Computed values

GaAlIn2O6 (R3), -1% (0001) biaxial strain
functional: PBE
unit-cell edge length a: 5.212 Å
length of lattice vector c: 13.90 Å
crystallographic density D_x: 6.433 g/cm3
average nearest-neighbor distance ⟨d_NN⟩: 1.966 Å
shortest Ga nearest-neighbour distance: 1.957 Å
largest Ga–ligand distance in the first coordination shell: 2.126 Å

TiCoK2O4 (Pmm2), at a pressure of 12 GPa
functional: PBEsol
average volume per atom: 10.8 Å³ per atom

GaP, -1% (110) biaxial strain
functional: LDA
average volume per atom: 19.4 Å³ per atom
expt.: unstrained GaP (F-43m): volume = 20.24 Å³/atom (diffraction)

BiInAg4 (R3)
functional: PET-OMat-S (machine-learned potential)
average volume per atom: 21.5 Å³ per atom

β-Zr (Im-3m)
functional: PET-OMat-S (machine-learned potential)
total energy relative to the hexagonal close-packed (A3) phase: 95.65 meV per atom

FeHfB (P-62m)
functional: optB88-vdW
density of states within about 0.2 eV of the Fermi energy: 0.470 states/eV per atom

CsCr4O8 (I4/m)
functional: PBE+U
unit-cell edge length a: 10.05 Å
length of lattice vector c: 3.063 Å

K6TaNbSe16 (C2), +1% biaxial strain in the (001) plane
functional: HSE06@PBE
computed E_gap: 1.62 eV

Ti3PdGe2Si2 (Pm)
functional: PBEsol
crystallographic density D_x: 5.997 g/cm3
average nearest-neighbor distance ⟨d_NN⟩: 2.545 Å
unit-cell edge length a: 6.027 Å
lattice constant b: 2.971 Å
length of lattice vector c: 6.983 Å
conventional-cell β: 90.70 degrees

FeLaO3 (R-3c), at a pressure of 3 GPa
functional: PBEsol
magnetic moment per atom: 0.56 Bohr magnetons per atom
expt.: FeLaO3 (orthorhombic perovskite, Pnma) at ambient pressure: saturation moment per atom = 0.0088 μB (single crystal, in a saturating field, weak ferromagnetic moment of canted antiferromagnet, bulk)

Cs4Ge3S3 (Fmm2), at a pressure of 1.5 GPa
functional: PBEsol
density of states within about 0.2 eV of the Fermi energy: 0.271 states/eV per atom

tausonite (TiSrO3), +1% (110) biaxial strain
functional: rigid-ion Morse (force field)
energy relative to the unstrained structure: 2.605 meV per atom
mean in-plane stress σ_∥ (positive = tensile): 3.406 GPa